Formula  Symmetry  Case  Functional  Remark  Result  measured
FeCuO4  -  sheet  LDA  -  work function 8.15 eV  -
GeSi3  P2/m, monoclinic  -0.5% axial strain in the [100] direction  GFN1-xTB (tight binding)  doubtful: the gap is so narrow that the bands may be crossed or inverted  computed band gap 0.07 eV  -
Mn6SiSnC2  P4/mmm, tetragonal  (001)-plane biaxial strain: +2.4%  PBEsol  -  strain normal to the (001) plane -1.159 %  -
WMoTe4  -  nanosheet  HSE06@PBE  -  computed smallest direct gap 1.732 eV  -
Fe2CaPAs  I4mm, tetragonal  -2% axial strain in the [100] direction  MACE-MPA-0 (machine-learned potential)  -  volume 15.3 Å³/atom  -
FeV2Si  Fm-3m, cubic  -  PBE  not the ground state  density of states within about 0.2 eV of the Fermi level 1.125 states/eV per atom; mean Fermi velocity 2.551 10⁵ m/s; spin polarisation near the Fermi level 3.55 %; largest spin moment on one atom 2.064 μB  -
Ga2InScO6  Cm, monoclinic  -  SevenNet-0+D3(BJ) (machine-learned potential)  -  bulk modulus 118 GPa  -
Ga4TeSe2S  R3m  -0.75% uniaxial strain along [11-20]  PBE+D3(BJ)  -  lattice constant a 3.812 Å; lattice constant c 47.56 Å; density 4.987 g/cm³; mean distance to the nearest neighbour 2.463 Å; shortest distance from S to its first shell of neighbours 2.406 Å; longest distance from S to its first shell of neighbours 2.415 Å  -
Hf2CaSrO6  I-42m, tetragonal  (001)-plane biaxial strain: -3.6%  PBEsol  -  electron effective mass 1.04 m_e  -
1:2 ordered perovskite Ta2ZnBa3O9  -  -  MACE-MPA-0 (machine-learned potential)  -  volume 14.3 Å³/atom  -
GaInO3  R32, rhombohedral  -1.5% biaxial strain parallel to (11-20), zero out-of-plane strain  optB88-vdW  -  electron effective mass 0.18 m_e  -
InS  R3m, rhombohedral  -  LDA  -  computed band gap 0.46 eV  InS (orthorhombic, Pnnm): band gap = 2.11 eV (single crystal, 10 K, optical absorption)
Ga2Pt2TiSr  Imm2, orthorhombic  -  r²SCAN  -  volume 19.6 Å³/atom  -
NbTaN2  P-6, hexagonal  (0001)-plane biaxial strain: -1.5%  PBE  -  density of states within about 0.4 eV of the Fermi level 0.130 states/eV per atom; energy relative to the unstrained cell 10.50 meV/atom; mean in-plane stress, positive in tension -9.818 GPa  -
lisitsynite (KBSi2O6)  -  +1.5% axial strain in the [001] direction  PET-OMat-S+D3(BJ) (machine-learned potential)  -  energy relative to the unstrained cell 1.202 meV/atom; uniaxial stress, positive in tension 2.101 GPa  -
epsilon-SnAg3  Pmmn, orthorhombic  +0.75% axial strain in the [100] direction  revPBE+D3(BJ)  -  computed band gap 0.00 eV  unstrained SnAg3 (Pmmn): band gap = 0 eV (a metal, no gap)